InCdAs2 (space group P2/m, no. 10) by r2SCAN -> mass per unit volume 6.468 g/cm3, mean nearest-neighbour (NN) spacing 2.643 Å, unit cell dimension a 4.598 Å, lattice parameter b 3.995 Å, cell parameter along the c axis 5.469 Å, cell angle beta (conventional cell) 105.5 deg
TaZrWMo (space group F-43m, no. 216) by r2SCAN -> B_0 204 GPa
InAl3N3As (space group R3m, no. 160) by PBEsol+D3(BJ) -> density of electronic states g(E) within roughly 0.2 eV on either side of the Fermi level 0.142 states/eV per atom
Mg5CdZn4Sn2 (space group I4/mmm, no. 139) by PBEsol -> wavenumber of the lowest-lying optical phonon at the Brillouin zone centre (negative if imaginary) 30.88 cm-1
Pt2AgAu5 (space group I4/mmm, no. 139), -3% [110] uniaxial strain, lateral dimensions fixed by r2SCAN -> density of electronic states g(E) within roughly 0.2 eV on either side of the Fermi level 0.372 states/eV per atom, energy relative to the unstrained structure 9.585 meV per atom, uniaxial stress σ (positive in tension) -6.313 GPa
RhCu2Al4 (space group Cmmm, no. 65) by LDA -> Debye temperature Θ_D from the average sound velocity 536.1 K
Ag5Sn (space group R32, no. 155), biaxial ε_∥ = +2.4%, (10-10) plane by PET-OMAD-S (machine-learned potential) -> energy relative to the unstrained structure 7.336 meV per atom, mean in-plane stress (negative in compression) 2.913 GPa
potassium aluminate (space group P6_3/mmc, no. 194) by PBEsol -> computed VBM–CBM gap 4.5 eV
N (space group C2/c), at 6 GPa by r²SCAN+D3(BJ) -> computed minimum direct band gap 7.231 eV [observed: N2 (Pa-3): optical gap 8.5 eV (film, 6 K, VUV absorption)]
ordered Si0.5Ge0.5 (space group Pmma, no. 51), pressure: 2 GPa by r2SCAN -> unit cell dimension a 3.893 Å, lattice parameter b 3.898 Å, cell parameter along the c axis 5.499 Å, mass per unit volume 4.009 g/cm3, mean nearest-neighbour (NN) spacing 2.367 Å, min. Ge–1NN distance 2.383 Å
scandium oxyorthosilicate (space group I4_1/amd, no. 141) by PET-MAD-S 1.6 (machine-learned potential) -> B_0 173 GPa
Hf8Ir2AgAu (space group I4/mmm, no. 139) by BLYP (remark: doubtful: it includes the strain energy of another functional's geometry) -> E_form -0.5 eV per atom